Computed values

Within GGA-PBEsol, CaCs2H2F2 [I4/mmm] (under 2 GPa) is found to have a mean atomic volume of 20.5 Å³/atom. Within r²SCAN, Ti3GaC [Pm-3m] is found to have a highest zone-center phonon frequency of the computed cell of 704.7 cm^-1, a Hill-averaged Poisson ratio of 0.238, a vL (polycrystal) of 7.591 km/s, a transverse wave speed cT in a polycrystalline solid of 4.449 km/s and an elastic-constant Debye temperature TD of 605.1 K. GaAl2Zn3Y6 [Immm] was studied in r²SCAN, where its calculated Eg equals 0.00 eV. Within GGA-PBEsol, Rh4Ni [Immm] is found to have a bulk modulus B of 283 GPa. Experiment gives unstrained BaTiO3 (tetragonal, P4mm) a smallest direct gap of 3.05 eV (single crystal, 298 K, from k^2 extrapolation, optical absorption edge). BaTiO3 [Amm2] (+1.12% shear strain between [100] and [001]) was studied in GGA-PBEsol, where its calculated minimum direct band gap equals 2.565 eV. Within r²SCAN, Ti3Pt3Ge2C [I-4m2] is found to have an E_form of -0.49 eV per atom. In experiments on unstrained K2AgSb (C2221), the volume is 33.97 Å³/atom (diffraction). Within GGA-PBEsol, K2AgSb [Cmcm] (-0.75% uniaxial strain along [100]) is found to have a mean atomic volume of 32.9 Å³/atom. Ni2Te [Cmcm] was studied in PBEsol+DMFT, where its calculated Eg equals 0.00 eV.